According to GW (G0W0@PBE), trigonal Se (P3121) has a computed band gap of 1.71 eV. Measurements on it find a band gap of 1.8 eV (hexagonal selenium, quoted experimental value).